Simulation summary

Bi8O8Te3S (space group P4/mmm) (+4.5% shear strain between [110] and [001]) was studied in HSE06 hybrid DFT, where its calculated lowest direct band-gap energy E_dir equals 1.353 eV.

GeSiO4 (space group Cmmm) was studied in MACE-MPA-0 (machine-learned potential), where its G_Hill equals 166.9 GPa, its E_VRH equals 408.4 GPa, its Poisson's ratio (Voigt–Reuss–Hill average) equals 0.223, its polycrystalline longitudinal sound velocity equals 9.547 km/s, its transverse wave speed cT in a polycrystalline solid equals 5.700 km/s and its θD from the mean sound velocity equals 907.3 K.

V4CrRu (space group #123) was studied in MACE-MPA-0 (machine-learned potential), where its lowest zone-centre optic mode frequency (negative when imaginary) equals 122.0 cm-1.

Within r²SCAN+rVV10, Hf2SnSSe5 (space group #8) is found to have a calculated lowest direct band-gap energy E_dir of 0.714 eV.

BaAg2SiTe3Se (space group #35) was studied in GGA-PBEsol, where its E_f equals -0.55 eV/atom.

C2ZnN2 (space group #122) (at 4 GPa) was studied in rVV10, where its V/N equals 14.8 Å³ per atom.

Pd3Cu2 (space group #166) was studied in EAM (force field), where its second-order elastic constant C44 equals 36.59 GPa, its Poisson's ratio (Voigt–Reuss–Hill average) equals 0.383, its polycrystalline longitudinal sound velocity equals 4.558 km/s, its transverse wave speed cT in a polycrystalline solid equals 1.982 km/s and its θD from the mean sound velocity equals 277.7 K.

Within r2SCAN meta-GGA, Pt2AgIn4 (space group #166) (on the lattice of Ni2AgIn4) is found to have a mean distance to the closest neighbouring atom of 2.667 angstrom and an average nearest-neighbor distance at the 8-coordinate Pt site of 2.686 angstrom.

Within HSE06 hybrid DFT, VNi (space group Pm-3m) (remark: doubtful: the cell is unstable against strain in DFT) is found to have a second-order elastic constant C11 of 159.8 GPa, a second-order elastic constant C12 of 379.9 GPa and a second-order elastic constant C44 of -24.08 GPa.

Within MACE-MPA-0 (machine-learned potential), Hf4AuHgC2 (space group P-6m2) (remark: without LO-TO splitting) is found to have a highest phonon wavenumber at q = 0 (without LO–TO splitting) of 417 cm-1.

Au5InF8 (space group #12) was studied in HSE06 hybrid DFT (remark: doubtful: two programs disagree under PBEsol), where its mean distance to the closest neighbouring atom equals 2.047 angstrom.

Within GGA-PBEsol, PdNi3B2 (space group Fmm2) (-2% uniaxial strain along [100]) is found to have a calculated Eg of 0.00 eV.

W4Ir2PtAg (space group #25) was studied in DFT-LDA, where its electronic DOS in a window of about ±0.2 eV centered on the Fermi energy equals 0.540 states/eV per atom.

Within HSE06+D3, C12H10Cl2HgN2O4 (space group P-1) (-4.5% biaxial strain in the (001) plane) is found to have a V/N of 10.7 Å³ per atom. Measurements on unstrained C12H10Cl2HgN2O4 (P-1) find a volume of 11.63 Å³/atom (298 K, diffraction).

Within GGA-PBEsol, Pd5Ag2Cu2Sn3 (space group Imm2) (+1.2% uniaxial strain along [001]) is found to have a V/N of 16.0 Å³ per atom.

LiSr2AgP2 (space group #187) (on the lattice of LiBa2AgP2) was studied in HSE06 hybrid DFT, where its calculated lowest direct band-gap energy E_dir equals 0.901 eV.

Within GGA-PBEsol, a nanosheet of ZrSe2 (on the lattice of ZrS2) is found to have a calculated Eg of 0.00 eV.

Within DFT-LDA, NaCl-type CoN is found to have an electronic DOS in a window of about ±0.4 eV centered on the Fermi energy of 1.441 states/eV per atom.

RbIrF6 (space group #166) (on the lattice of KIrF6) was studied in GGA-PBEsol, where its calculated Eg equals 0.00 eV.

Within HSE06 hybrid DFT, Zr2NiAu (space group #26) is found to have a V/N of 18.5 Å³ per atom.

Ba2MnO3 (space group P-3m1) was studied in rMS-RPBEl (remark: doubtful: it includes the strain energy of another functional's geometry), where its E_f equals -1.91 eV/atom.

C6H16Al2Cl4N2 (space group #2) (at 0.5 GPa) was studied in rVV10, where its me* equals 1.00 m_e.

Sc4Ag2HgAl (space group R-3m) (on the lattice of Sc4Ag2ZnAl) was studied in GGA-PBEsol, where its second-order elastic constant C33 equals 191.8 GPa, its second-order elastic constant C44 equals 31.57 GPa, its Poisson's ratio (Voigt–Reuss–Hill average) equals 0.351, its polycrystalline longitudinal sound velocity equals 4.688 km/s, its transverse wave speed cT in a polycrystalline solid equals 2.248 km/s and its θD from the mean sound velocity equals 281.7 K.

Within GGA-PBEsol, Sc2Al3P3S3 (space group Pmm2) is found to have a me* of 1.25 m_e.

Within BEEF-vdW, Mn2Ga3 (space group P-3m1) (no spin) is found to have a calculated Eg of 0.00 eV.

Within mBJ, BaAl2ZrO6 (space group #123) is found to have a hole effective mass (harmonic mean over directions) of 2.474 m_e.

Within LDA+SOC, Zr6GaP2 (space group P-62m) (+3% biaxial strain in the (0001) plane) is found to have an electronic DOS in a window of about ±0.2 eV centered on the Fermi energy of 0.389 states/eV per atom, a strain energy per atom of 25.82 meV atom⁻¹ and a direction-averaged in-plane stress σip (positive for tension) of 7.202 GPa.

Within B3PW91, In5AlGa2PAs7 (space group #6) (-1.5% biaxial strain in the (100) plane) is found to have a calculated lowest direct band-gap energy E_dir of 1.081 eV.

Ca2NCl (space group #166) was studied in GLLB-SC (remark: doubtful), where its hole effective mass (harmonic mean over directions) equals 3.778 m_e.

Within PET-MAD-S 1.6 (machine-learned potential), Na2CdSiS4 (space group #121) (remark: without LO-TO splitting) is found to have a highest phonon wavenumber at q = 0 (without LO–TO splitting) of 519 cm-1.

Within LAK, LaYGeN2O2 (space group #156) is found to have a hole effective mass (harmonic mean over directions) of 1.761 m_e.

Within PBEsol0, FeGaI6 (space group #8) (at 2 GPa) is found to have a calculated Eg of 2.31 eV.